Compound & Symmetry & Case & experiment & Method & Remark & Result \\
\hline
orthorhombic Cd$_3$HgTe$_4$ & Amm2, #38 & - & - & r²SCAN & - & volume 37 Å³/atom \\
hexagonal Mg$_2$RhSn & P6$_3$/mmc, #194 & nickel substituting for rhodium (NiRh), 1-in-8 replacement & - & BEEF-vdW & doubtful: it includes the strain energy of another functional's geometry & substitution energy 0.7 eV \\
tetragonal Sc$_2$Ti$_2$Sn$_2$O & I4/mmm, #139 & - & - & r²SCAN & - & lattice constant a 4.152 Å; lattice constant c 14.92 Å \\
2H-gallium arsenide & - & - & GaAs (F-43m): band gap = 1.43 eV (bulk) & HSE12 & - & calculated widest gap near the Fermi level 1.775 eV; calculated gap between filled and empty levels 1.775 eV \\
trigonal AlSnO$_3$ & P$\bar{3}$1m, #162 & (11$\bar{2}$0) surface, thickness t = 5.0 Å & - & HISS & - & electron affinity 3.5 eV \\
Cs2PtSSe & Imm2 & - & - & PBEsol & - & formation energy -0.9 eV/atom \\
InGaS2Se & Cm & (010) surface, 3.8 Å film & - & TM & - & electron affinity 3.7 eV \\
Cu$_2$P & - & (111)-oriented film, t ≈ 12 Å, outermost Cu atoms replaced with Au & - & PBEsol & - & mean distance to the nearest neighbour 2.326 Å; height between the outermost atoms 11.09 Å; distance from a replaced site to the nearest atom of the rest of the film 2.354 Å \\
B-V2O5 & C2/c & C substituting for O (site 1 of 3), 10% C & undoped V2O5 (Pmmn): band gap = 2.23 eV & WC & doubtful & calculated widest gap near the Fermi level 0.249 eV \\
La3Cr2N6 & I4/mmm & (101) surface, 7.5 Å film & - & PBEsol & doubtful & largest spin moment on one atom 1.086 μB \\
tetragonal TiNb$_2$Mo$_3$ & P4/mmm, #123 & - & - & WC & - & density of states within about 0.4 eV of the Fermi level 1.052 states/eV per atom \\
orthorhombic Ti$_3$AlO & Cmcm, #63 & (110) surface, thickness t = 8.7 Å & - & HSE06 & - & calculated band gap 0.0 eV \\
orthorhombic Nb$_2$RhAu$_2$ & Immm, #71 & (001) surface, thickness t = 14.3 Å & - & SevenNet-l3i5 (machine-learned potential) & - & surface energy 1.0 J/m2 \\
trigonal niobium digermanide (NbGe$_2$) & P3$_2$12, #153 & molybdenum substituting for niobium (MoNb), 1-in-9 replacement & - & PBEsol & - & substitution energy 0.8 eV \\
monoclinic calcium tellurate (CaTeO$_4$) & P2/c, #13 & - & - & HSE06 & - & calculated widest gap near the Fermi level 3.985 eV; calculated gap between filled and empty levels 3.985 eV \\
monoclinic Co$_2$Ni$_2$Si$_3$Ge$_5$ & Cm, #8 & neutral germanium antisite on the silicon site (GeSi) (site 2 of 3), 36-atom host supercell & - & r²SCAN & - & mean outward shift of the defect site's first shell of neighbours 0.026 Å; largest shift of a host atom 0.102 Å \\
monoclinic Sc$_3$Hf$_2$N$_4$ & C2/m, #12 & (001) surface, thickness t = 20.2 Å & - & HISS & - & work function 3.8 eV \\
tetragonal Hf$_5$VRu$_4$ & P4/mmm, #123 & - & - & r²SCAN & not the ground state; doubtful & formation energy -0.7 eV/atom \\
NiAs-type IrSn & P63/mmc & Mn substituting for Ir, 8.33% Mn & - & r²SCAN & - & lattice constant a 4.026 Å; lattice constant c 5.592 Å; mean distance from the doped site to its 8 nearest neighbours 2.788 Å; change in volume per atom 1.095 % \\
D024 TiPt$_3$ & - & (0001) surface, thickness t = 4.5 Å & TiPt3 (Pm-3m): work function = 5.02 eV (single crystal, (111) face, ultraviolet photoelectron spectroscopy) & optB88-vdW & - & work function 5.7 eV \\
monoclinic Cs$_2$BaCd$_2$Se$_4$ & C2/m, #12 & - & - & HSE06 & - & lattice constant a 17.50 Å; lattice constant b 4.543 Å; lattice constant c 8.736 Å; density 4.820 g/cm³; mean distance to the nearest neighbour 2.947 Å; β of the conventional cell 110.6 ° \\
monoclinic Ti$_4$NbAl$_5$ & Cm, #8 & neutral aluminum vacancy defect (VAl) (next to 5 Al and 7 Ti), 30-atom host supercell & - & PBEsol & - & density of states within about 0.4 eV of the Fermi level 0.861 states/eV per atom \\
PtCuAl6 & Pmmm & - & - & r²SCAN & - & density of states within about 0.4 eV of the Fermi level 0.336 states/eV per atom \\
alpha-titanium & - & - & - & HSE06 & - & density of states within about 0.2 eV of the Fermi level 0.561 states/eV per atom; mean Fermi velocity 4.445 10⁵ m/s \\